Simulation summary

## TiSi2C3 (P3m1), +1% biaxial strain in the (10-10) plane
RS-DDH results
calculated energy band gap: 1.65 eV

## VCu3S3Se (R3m, #160)
HSEsol results
calculated energy band gap: 1.92 eV

## HgCd2SeTe2 (Cm, #8)
DSH results
calculated energy band gap: 1.04 eV

## Zn4HgS4Se (Imm2, #44)
HISS+SOC results
calculated energy band gap: 2.53 eV

## InKTe2 (I4/mcm, #140), using the TlInTe2 cell parameters
M05-2X results
calculated energy band gap: 3.92 eV

## Ru3Ta2 (I4/mmm, #139)
DFT (r2SCAN) results
calculated energy band gap: 0.00 eV

## Be2Li2PAs (P-6m2, #187)
DFT-PBEsol results
calculated energy band gap: 1.15 eV

## TaAl (P4/nmm)
DFT (LDA) results
calculated energy band gap: 0.00 eV
experiment: TaAl (phase not stated): band gap = 0 eV (metallic, no gap)

## Cd2SeTe (P3m1, #156)
B1WC results
calculated energy band gap: 1.00 eV

## BaNbBiO6 (P312)
r2SCAN0+SOC results
calculated energy band gap: 4.05 eV

## InGa2Ni3 (P4/mmm, #123)
r2SCAN+rVV10 results
calculated energy band gap: 0.00 eV

## Hf2Ta2CN3 (Cmmm)
DFT (LDA) results
calculated energy band gap: 0.00 eV

## TiZr3O (Pm-3m, #221)
HISS results
calculated energy band gap: 0.00 eV

## VNO2F6 (Cmmm), at 2 GPa
HSE06+D3(BJ) results
calculated energy band gap: 5.19 eV

## Cu3TaSe4 (P-43m)
GW (G0W0@PBE) results
calculated energy band gap: 0.79 eV
experiment: band gap = 2.35 eV (sulvanite)

## Ag2CdSiSSe3 (Cm), +1% biaxial strain in the (001) plane
r2SCAN+rVV10 results
calculated energy band gap: 0.78 eV

## TaLa2NaSO5 (Pc, #7)
DFT (r2SCAN) results
calculated energy band gap: 3.93 eV

## CdZn4S4Se (R3m)
B3PW91 results
calculated energy band gap: 2.12 eV

## MnNbTa (Imma, #74), using the TaVMn cell parameters
r2SCAN+rVV10 results
calculated energy band gap: 0.00 eV

## Tl2LaAcS4 (P2/m, #10)
DFT (r2SCAN) results
calculated energy band gap: 2.43 eV

## Al4CdP4Se (R3m, #160)
DFT-PBEsol results
calculated energy band gap: 1.38 eV

## Al4InN5 (Imm2, #44)
hybrid DFT (HSE06) results
calculated energy band gap: 3.42 eV
experiment: Al0.8In0.2N (alloy, P63mc): band gap = 4.24 eV (film, along c, 300 K, spectroscopic ellipsometry)

## hexagonal LiO (P63/mmc)
hybrid DFT (HSE06) results
calculated energy band gap: 4.26 eV
experiment: optical gap = 3.0 eV (powder, 295 K, UV/Vis diffuse reflectance)

## AlGa2P2Sb (Cm), +1% biaxial strain in the (100) plane
GW (G0W0@HSE06) results
calculated energy band gap: 1.77 eV